First-principles data

[WC] tetragonal FePt2Hg [P4/mmm]: electronic density of states near the Fermi level (within about 0.2 eV) = 0.655 states/eV per atom, mean Fermi velocity ⟨vF⟩ = 4.399 10⁵ m/s, near-EF spin polarization = -62.07 %, maximum site-projected spin moment = 3.102 μB
[HSE06] tetragonal Li2BeSiSe4 [I-4]: calculated minimum direct band gap = 3.574 eV
[WC] hexagonal BaAgBi [P6_3/mmc] (remark: doubtful: it includes the strain energy of another functional's geometry): formation energy per atom = -0.67 eV atom⁻¹
[PBEsol] tetragonal LaTaGe [P4/nmm]: bulk resistivity at room temperature = 41.8 μΩ-cm
[MN15-L] trigonal HgSiAsH [P3m1]: hole conductivity effective mass (directional harmonic mean) = 0.554 mₑ
[LDA] HgTeSeS [C2/m] (remark: doubtful: it includes the strain energy of another functional's geometry): formation energy per atom = -0.11 eV atom⁻¹
[HSE06] orthorhombic BaSrCdP2 [Cmc2_1]: formation energy per atom = -1.04 eV atom⁻¹
[PET-OMAD-S (machine-learned potential)] rhombohedral Li4SrSb2 [R-3m]: Hill-averaged shear modulus GH = 23.13 GPa, aggregate Young's modulus Y (VRH) = 55.24 GPa, C11 = 75.24 GPa, C12 = 12.87 GPa, C13 = 9.17 GPa, C33 = 60.09 GPa
[RPA@r2SCAN] perovskite KTaO3, relaxed from P4mm: relative energy E_rel (reference: Pm-3m structure) = -0.29 meV per atom
[OFR2] trigonal RuIr2Si2 [P-3m1]: formation energy per atom = -0.53 eV atom⁻¹
[PBEsol] tetragonal CsRbLi2Te2 [P4mm], same cell size and shape as CsRbLi2Se2 (remark: without LO-TO splitting): maximum zone-center phonon frequency (no LO-TO splitting) = 375 cm-1
[r²SCAN] Cu2In2STe3 [C2]: formation energy per atom = -0.42 eV atom⁻¹
[r²SCAN] tetragonal Sr2ZnO2ClBr [I4mm]: calculated minimum direct band gap = 3.961 eV
[r²SCAN] cubic NaAg3TiS4 [P-43m]: static relative permittivity = 7.5
[PET-OMat-S (machine-learned potential)] HfNb2Ru3 [P4/mmm] (remark: doubtful: the cell is unstable against strain in DFT): bulk elastic modulus = 214 GPa
[HISS] Al2Sn2Se3S [Fmm2], -4.5% uniaxial strain along [010]: volume = 25.1 Å3/atom
[LDA] Ca2LaC2 [R-3m]: calculated band gap = 0.00 eV
[PBEsol] K2GeH6 [Fm-3m], on the lattice of K2SiH6: lowest optical-branch frequency at the BZ center (negative for an imaginary mode) = 136.8 cm-1
[HSE06] rhombohedral Mg5S4Se [R3m]: formation energy per atom = -1.53 eV atom⁻¹
[HSE06+BSE] CaCN2 [R-3m]: ground-state direct-exciton binding energy = 1.400 eV, optical gap (lowest bright exciton) = 4.364 eV, n(589 nm) with excitonic effects = 1.897
[PET-OMat-S (machine-learned potential)] rhombohedral HgGa4P4Te [R3m]: lowest optical-branch frequency at the BZ center (negative for an imaginary mode) = 14.91 cm-1
[r²SCAN] tetragonal NiAgSn [I4/mmm] (remark: without LO-TO splitting): maximum zone-center phonon frequency (no LO-TO splitting) = 203 cm-1
[PBEsol] Ba2N2F [C2/c]: electronic density of states near the Fermi level (within about 0.2 eV) = 0.382 states/eV per atom
[r²SCAN] trigonal CV2 [P-3m1], +2% uniaxial strain parallel to [0001]: volume = 10.9 Å3/atom; vs measured: unstrained CV2 (Pbcn): volume = 10.99 Å³/atom (diffraction)